{"formula": "ZrRu2Si", "sg": "No. 225", "xc": "AM05", "calculated smallest direct gap [eV]": 0.356}
{"formula": "Ba2MgS2Cl2", "sg": "No. 139", "xc": "DFT (PBEsol)", "formation energy [eV/atom]": -2.12}
{"formula": "Cu2SnCl6", "sg": "No. 146", "case": "+1.5% biaxial strain in the (0001) plane", "xc": "HSE06+D3(BJ)", "calculated smallest direct gap [eV]": 2.409, "energy relative to the unstrained cell [meV/atom]": 2.053, "mean in-plane stress, positive in tension [GPa]": 0.946}
{"formula": "VTaGe4", "sg": "No. 12", "xc": "DFT-LDA", "volume [Å³/atom]": 15.0}
{"formula": "Rb2KNaPt2C4", "sg": "No. 8", "xc": "DFT (r2SCAN)", "electron effective mass [m_e]": 0.26}
{"formula": "CdHfO3", "sg": "R-3", "xc": "r2SCAN+rVV10", "formation energy [eV/atom]": -2.80}
{"formula": "TeO2", "sg": "No. 43", "xc": "DD-r2SCANH+SOC", "calculated band gap [eV]": 5.18, "experiment": "TeO2 (amorphous): optical gap 3.79 eV (bulk glass)"}
{"formula": "ZnAlInTiO6", "sg": "No. 146", "xc": "LDA+U", "elastic constant C33 [GPa]": 303.3, "elastic constant C44 [GPa]": 67.31, "highest zone-centre vibration of the computed cell [cm⁻¹]": 695.6, "energy of mixing from ZnIn2TiO6 and ZnAl2TiO6 in the R3 structure [meV/atom]": 28.14, "Poisson's ratio (Hill average)": 0.340, "longitudinal speed of sound in a polycrystal [km/s]": 7.241}
{"formula": "MgZn5Se4Te2", "sg": "No. 156", "xc": "DFT (PBEsol)", "remark": "without LO-TO splitting", "highest zone-center phonon [cm-1]": 289}
{"formula": "AuIrO2", "sg": "P63/mmc", "xc": "DFT (r2SCAN)", "density [g/cm³]": 13.15, "mean distance to the nearest neighbour [Å]": 2.071, "lattice constant a [Å]": 3.188, "lattice constant c [Å]": 12.08, "mean distance from the Ir site to its 6 nearest neighbours [Å]": 2.071}
{"formula": "RuCo3Ni2", "sg": "No. 156", "xc": "r2SCAN+SOC", "magnetic moment [μB/atom]": 1.18}
{"formula": "TbFCl2", "sg": "No. 15", "xc": "TASK", "calculated band gap [eV]": 0.88}
{"formula": "CsKSb2SSe3", "sg": "No. 1", "xc": "DFT (r2SCAN)", "lowest optical phonon at the zone centre (negative if imaginary) [cm⁻¹]": 24.81, "mean electronic relative permittivity": 5.080, "long-wavelength refractive index (mean over directions)": 2.254}
{"formula": "Ga2AlAs3", "sg": "No. 119", "case": "+1% biaxial strain in the (001) plane", "xc": "DD-RSH-CAM", "calculated smallest direct gap [eV]": 1.525}
{"formula": "RuPdNi2", "sg": "No. 123", "xc": "DFT (PBEsol)", "formation energy [eV/atom]": 0.20}
{"formula": "WPd2", "sg": "No. 139", "xc": "PET-OMAD-S (machine-learned potential)", "formation energy [eV/atom]": 0.03}
{"formula": "Sr2Ca2Pb2P2BiSb", "sg": "Cm", "xc": "DFT (PBEsol)", "formation energy [eV/atom]": -0.67}
{"formula": "MgCdGe2As4", "sg": "No. 82", "xc": "DFT (r2SCAN)", "volume [Å³/atom]": 24.9}
{"formula": "half-Heusler TiIrAs", "case": "+1% biaxial strain in the (001) plane, other dimensions held", "xc": "mBJ", "calculated smallest direct gap [eV]": 1.124}
{"formula": "Sc2AsPS8", "sg": "No. 1", "xc": "rVV10", "electron effective mass [m_e]": 0.84}
{"formula": "Ga2Al2P3As", "sg": "P3m1", "xc": "PET-OMAD-S (machine-learned potential)", "formation energy [eV/atom]": -0.45}
{"formula": "Ti3Ta2NbC6", "sg": "No. 164", "xc": "HSE12+SOC", "density of states within about 0.4 eV of the Fermi level [states/eV per atom]": 0.224}
{"formula": "LaAu2Zn3", "sg": "No. 191", "xc": "DFT (PBEsol)", "lowest optical phonon at the zone centre (negative if imaginary) [cm⁻¹]": 49.38, "resistivity from phonons at 300 K (in the basal plane) [μΩ cm]": 37.45, "resistivity from phonons at 300 K (along c) [μΩ cm]": 21.56, "electron-phonon coupling constant λ": 0.803, "electrons' mean free path at 300 K [nm]": 4.950}
{"formula": "TaPt8", "sg": "No. 139", "case": "-0.8% uniaxial strain along [100]", "xc": "r2SCAN+D3(BJ)-ATM", "calculated band gap [eV]": 0.00}
{"formula": "BaV2As2O11", "sg": "No. 166", "xc": "MACE-MPA-0 (machine-learned potential)", "elastic constant C44 [GPa]": 31.03, "Poisson's ratio (Hill average)": 0.288, "longitudinal speed of sound in a polycrystal [km/s]": 5.369, "transverse speed of sound in a polycrystal [km/s]": 2.929, "elastic Debye temperature [K]": 393.4}
{"formula": "KGaSi", "sg": "No. 194", "xc": "PET-MAD-S 1.6+D3(BJ) (machine-learned potential)", "volume [Å³/atom]": 26.0}
{"formula": "bromellite (BeO)", "case": "+2.25% shear strain between [1-100] and [11-20]", "xc": "PBE0-1/3", "calculated smallest direct gap [eV]": 11.20, "experiment": "unstrained BeO (wurtzite, P63mc): band gap 10.6 eV"}
{"formula": "L12 FePd3", "sg": "Pm-3m", "case": "+3% biaxial strain in the (110) plane", "xc": "hybrid DFT (HSE06)", "lowest optical phonon at the zone centre (negative if imaginary) [cm⁻¹]": 102.0}
{"formula": "Ti2MoWGe4Si4", "sg": "No. 21", "xc": "hybrid DFT (HSE06)", "longitudinal speed of sound in a polycrystal [km/s]": 6.547, "transverse speed of sound in a polycrystal [km/s]": 3.974, "elastic Debye temperature [K]": 536.5}
{"formula": "Na3AuO", "sg": "No. 221", "case": "+3% biaxial strain in the (001) plane, other dimensions held", "xc": "WC", "energy relative to the unstrained cell [meV/atom]": 10.03, "mean in-plane stress, positive in tension [GPa]": 2.607}
{"formula": "Mg2SiGeAs4", "sg": "No. 82", "xc": "DFT (PBEsol)", "elastic Debye temperature [K]": 297.7}
{"formula": "Hf2ZrN2", "sg": "No. 166", "xc": "hybrid DFT (HSE06)", "density of states within about 0.2 eV of the Fermi level [states/eV per atom]": 0.223}